Cd3Al2GaSb3Te3 [Cm] was studied in PBEsol, where its calculated VBM–CBM gap equals 0.62 eV.

Within HSE12s, Ba4InGa5Si2 [Imm2] is found to have a calculated VBM–CBM gap of 0.00 eV.

Sc2InN3 [Immm] (+3% uniaxial strain along [100], other dimensions held) was studied in HSE06, where its calculated VBM–CBM gap equals 2.25 eV.

Within evGW0@r²SCAN, MnSnF6 [P-1] is found to have a calculated VBM–CBM gap of 5.43 eV.

Within MN12-SX, Rb5AgSOTe [P4mm] is found to have a calculated VBM–CBM gap of 1.52 eV.

Within r²SCAN+rVV10, Cs2PbBr2ClI [I4mm] is found to have a calculated VBM–CBM gap of 2.57 eV.

BaK2SnS2Se2 [C2] was studied in r²SCAN, where its calculated VBM–CBM gap equals 2.58 eV.

Within LDA, ZnAl4Sb4S [R3m] is found to have a calculated VBM–CBM gap of 0.29 eV.

Within HSE06, wulfenite (PbMoO4) [I41/a] (at 9 GPa) is found to have a calculated VBM–CBM gap of 3.06 eV.

InGaPAs [Pmm2] (with the lattice vectors of InAlPAs) was studied in HSE06, where its calculated VBM–CBM gap equals 1.15 eV.

Within WC, CuInS2 [R3m] is found to have a calculated VBM–CBM gap of 0.00 eV. In experiments on CuInS2 (chalcopyrite, I-42d), the band gap is 1.5 eV (298 K).

NaPbIrH6 [P3m1] was studied in optB88-vdW, where its calculated VBM–CBM gap equals 2.05 eV.

Within HISS, Mo6RuCo [Pm-3] is found to have a calculated VBM–CBM gap of 0.00 eV.

RaTe [Fm-3m] was studied in HISS+SOC, where its calculated VBM–CBM gap equals 2.45 eV.

CsAlSe3 [Cc] was studied in B3LYP, where its calculated VBM–CBM gap equals 3.10 eV.

Within HSE06, RbSiH2 [C2] (+1% biaxial strain in the (100) plane) is found to have a calculated VBM–CBM gap of 2.89 eV.

Within TM, V2Ir3Mg [P4/mmm] (on the lattice of V2Ir3Al) is found to have a calculated VBM–CBM gap of 0.00 eV.

Within mBJ, Sr2Hf3O8 [C2/m] is found to have a calculated VBM–CBM gap of 5.91 eV.

Within HSE06, SnGe3Se8 [P-4] is found to have a calculated VBM–CBM gap of 2.31 eV.

ScTiRu [P-62m] was studied in WC, where its calculated VBM–CBM gap equals 0.00 eV.

Within r²SCAN+rVV10, MnInNO [Pmc21] (remark: not the ground state) is found to have a calculated VBM–CBM gap of 0.00 eV.

Within r²SCAN, In3Ga2P3Sb2 [R3m] (+3% uniaxial strain along [1-100], other dimensions held) is found to have a calculated VBM–CBM gap of 0.00 eV.

Within HSE06, K2TlAsCl6 [R3] (+1.6% (11-20) biaxial strain, out-of-plane dimension fixed) (remark: doubtful: the cells may differ in a second way, such as a distortion that only some of them made, so their differences needn't come from the stated change) is found to have a calculated VBM–CBM gap of 3.30 eV.

Within rev-vdW-DF2, MgGeN2 [R3m] is found to have a calculated VBM–CBM gap of 0.23 eV. In experiments on MgGeN2 (Pna21), the band gap is 4.28 eV (film, optical transmittance).